Simulation summary

We ran MEAM (force field) on D022 VNi₃ (at a pressure of 4.5 GPa) and found that its mean atomic volume is 12 Å^3/atom. Experimentally, VNi3 (I4/mmm) at ambient pressure has a volume of 11.31 Å³/atom (diffraction). When orthorhombic K₂MnS₂ (Ibam) (-1.6% strain applied along the [100] axis) is calculated with MACE-MPA-0+D3(BJ) (machine-learned potential), the mean atomic volume is 27 Å^3/atom. In experiments on unstrained K2MnS2 (Ibam), the volume is 27.06 Å³/atom (diffraction). When trigonal B₂NP (P3m1) is calculated with PET-OMat-S (machine-learned potential), the mean atomic volume is 9 Å^3/atom. When TiVCSi (R3m) (at 6 GPa) is calculated with PET-MAD-S 1.6 (machine-learned potential), the mean atomic volume is 12 Å^3/atom. When orthorhombic MgSn₂O₅ (Cmcm) is calculated with DFT (PBEsol), the mean atomic volume is 13 Å^3/atom. We ran PBE+D3 on wurtzite GaAs (P63mc) and found that its mean atomic volume is 23 Å^3/atom. Measurements on GaAs (F-43m) find a volume of 22.59 Å³/atom (diffraction). We ran rev-vdW-DF2 on tetragonal ordered BaZr₀.₅Ti₀.₅O₃ (P4/mmm) and found that its mean atomic volume is 14 Å^3/atom. When hexagonal Na₃Sb (P6₃/mmc) is calculated with DFT-LDA, the mean atomic volume is 27 Å^3/atom. When it is measured, the volume is 29.48 Å³/atom (diffraction). When alpha-Mg₂SiO₄ (+1.5% strain applied along the [100] axis) is calculated with DFT (PBE), the mean atomic volume is 11 Å^3/atom. As measured, unstrained Mg2SiO4 (Pnma) has a volume of 10.37 Å³/atom (298 K, diffraction). When SbAlP2 (P-4m2) is calculated with PBE+D3(BJ), the mean atomic volume is 24 Å^3/atom. When cubic Al₃BAs₄ (P-43m) is calculated with DFT (PBE), the mean atomic volume is 21 Å^3/atom. When rhombohedral ordered Sn₀.₂Si₀.₈ (R3m) (under biaxial strain of +1.5% in the (0001) plane) is calculated with MACE-MPA-0 (machine-learned potential), the mean atomic volume is 24 Å^3/atom. We ran MACE-MPA-0 (machine-learned potential) on MnOTe (Imm2) (+1% biaxial strain in the (001) plane) and found that its mean atomic volume is 24 Å^3/atom. We ran PBE+D3(BJ) on orthorhombic In₅GaSbBi₅ (Pmm2) and found that its mean atomic volume is 28 Å^3/atom. We ran revTPSS on Ta₂GaC MAX phase (P6₃/mmc) and found that its mean atomic volume is 14 Å^3/atom. We ran r2SCAN meta-GGA on cubic Li₃Bi (-0.75% strain applied along the [111] axis) and found that its mean atomic volume is 19 Å^3/atom. We ran DFT (PBE) on hexagonal diamond Si (P63/mmc) and found that its mean atomic volume is 20 Å^3/atom. When Si (Fd-3m) is measured, the volume is 20.02 Å³/atom (298 K, diffraction). We ran MACE-MPA-0 (machine-learned potential) on tetragonal PbMgSSe (P4/mmm) and found that its mean atomic volume is 25 Å^3/atom. We ran MACE-MPA-0 (machine-learned potential) on 4H-SiC (P6₃mc) (under biaxial strain of +2% in the (11-20) plane) and found that its mean atomic volume is 11 Å^3/atom. In experiments on unstrained SiC (24-layer polytype, R3m), the volume is 10.37 Å³/atom (diffraction). When tetragonal FeCu (I4₁/amd) is calculated with MACE-MPA-0 (machine-learned potential), the mean atomic volume is 12 Å^3/atom. When trigonal AlScO₃ (P3m1) is calculated with MACE-MPA-0 (machine-learned potential), the mean atomic volume is 12 Å^3/atom. As measured, AlScO3 (Pnma) has a volume of 9.30 Å³/atom (293 K, diffraction). When Ni2STe (R3m) is calculated with DFT-LDA, the mean atomic volume is 16 Å^3/atom. We ran LAK on rhombohedral Na₂MgC₂O₆ (R-3) and found that its mean atomic volume is 10 Å^3/atom. Experimentally, it has a volume of 10.54 Å³/atom (diffraction). When Na2LaYO4 (C2/m) (-1% uniaxial strain along [100]) is calculated with DFT (PBE), the mean atomic volume is 15 Å^3/atom.